WC run on InMg₂CaO in P4/mmm finished: theoretical band gap = 0.00 eV
hybrid DFT (HSE06) run on TaMn2B in Cmcm finished: density of states within about 0.4 eV of the Fermi level = 0.369 states/eV per atom
DFT (r2SCAN) run on AgPN₂ in I-42d finished: hole mass (harmonic mean over directions) = 1.284 m_e
DFT-LDA run on NiHfGe in P-6m2 finished: density of states within about 0.4 eV of the Fermi level = 0.480 states/eV per atom
OFR2 run on Ir₂CaSrO₆ in C2/m, SL with (m, n) = (2, 2) finished: density of states within about 0.4 eV of the Fermi level = 0.457 states/eV per atom, spin polarisation near the Fermi level = -9.30 %, largest spin moment on one atom = 0.477 μB
BLYP run on CdHgSe₂ in I-42d finished: energy of formation = -0.55 eV/atom
MEAM (force field) run on CrMn in Pm-3m, SL with (m, n) = (1, 1) finished: volume = 12.2 Å³/atom
SCAN run on Ag₂BrI, freestanding sheet (remark: doubtful: it includes the strain energy of another functional's geometry) finished: energy of formation = -0.40 eV/atom
MS1 run on Ca₆SiGeO₂ in P4/mmm, SL with (m, n) = (2, 2) finished: volume = 21.4 Å³/atom
hybrid DFT (HSE06) run on CuAuCs₂TeSe in Cm, SL with (m, n) = (1, 1) (remark: doubtful) finished: hole mass (harmonic mean over directions) = 0.513 m_e
SOGGA run on Ni₄RhTi in F-43m finished: density of states within about 0.4 eV of the Fermi level = 1.410 states/eV per atom
SevenNet-0 (machine-learned potential) run on BiAuSr in P6₃mc (remark: doubtful) finished: volume = 31.0 Å³/atom; vs expt.: BiAuSr (P63/mmc): volume 28.80 Å³/atom (diffraction)
PET-OMat-S (machine-learned potential) run on PtNiSi in P4/nmm finished: energy of formation = -0.65 eV/atom
hybrid DFT (HSE06) run on ZrCoGe in Pnma finished: energy of formation = -0.58 eV/atom
DFT-LDA run on ZnNi₂Fe₂Ta in Imm2, SL with (m, n) = (1, 1) (remark: doubtful) finished: elastic Debye temperature = 439.3 K
MACE-MPA-0 (machine-learned potential) run on vanadium disilicide (VSi₂) in I4/mmm finished: volume = 12.7 Å³/atom; vs expt.: VSi2 (P6422): volume 12.82 Å³/atom (diffraction)